Calculated properties

| crystal | symmetry | method | calculated band gap E$_{g}$ [eV] | measured |
|---|---|---|---|---|
| cubic BAs | F-43m | r2SCANh | 1.8 | band gap = 1.83 eV (zincblende, single crystal, UV-Vis transmission) |
| PbTeO$_{3}$ | No. 76 | r2SCAN | 3.2 | - |